DFT results

Crystal, Symmetry, System, Method, Result, experiment
MnCoSb6, C2/m, "neutral Sb vacancy (site 1 of 4), 32-atom cell", DFT (r2SCAN), average DOS within approximately ±0.4 eV of the Fermi level 0.337 states/eV per atom; spin polarization near E_F -31.96 %; net spin magnetization integrated over the cell 10.8 Bohr magnetons; highest spin moment of any atom 3.657 Bohr magnetons, -
triclinic ordered Sn0.25Ge0.25Si0.5O2, P1, -, SevenNet-0 (machine-learned potential), Voigt–Reuss–Hill shear modulus 21.44 GPa; VRH-averaged elastic modulus E 38.94 GPa; maximum zone-centre vibrational frequency of the computational cell 1126 cm⁻¹; Poisson's ratio (Hill) -0.092; longitudinal acoustic velocity (polycrystalline average) 3.546 km s⁻¹; transverse wave speed c_T in a polycrystalline solid 2.611 km s⁻¹, -
orthorhombic GeSe, -, -, LDA (VWN), calculated electronic band gap 0.6 eV, band gap = 1.08 eV (indirect)
In4Te3, R-3m, "(10-11) surface, 7.4 Å film", DFT (LDA), calculated electronic band gap 0.0 eV, bulk In4Te3 (Pnnm): band gap = 0.48 eV
Sr2TiSnO6, I4/m, "(100) surface, 11.3 Å film", PBE0, IP 7.6 eV, -
corundum-type In2O3(0001) surface, -, 7.4 Å thick film, HSE06@PBE, calculated electronic band gap 2.8 eV, "bulk In2O3 (corundum (α), R-3c): optical gap = 3.7 eV"
trigonal Al2YN3(10-10) surface, P-3m1, 5.4 Å thick film, DFT-PBE, work function φ 4.3 eV, -
Ga5AsSb4, I-4, -, HSE06@PBE, calculated electronic band gap 0.8 eV, "GaAs0.2Sb0.8 (alloy, F-43m): band gap = 0.68 eV (polycrystal, 300 K, optical)"